First-principles data

In the lab, unstrained WB (I41/amd) shows a volume of 10.27 Å³/atom (diffraction). We ran PET-OMAD-S (machine-learned potential) on orthorhombic tungsten monoboride (-1.2% biaxial strain parallel to (001)) and found that its cell volume per atom is 10.2 Å3/atom.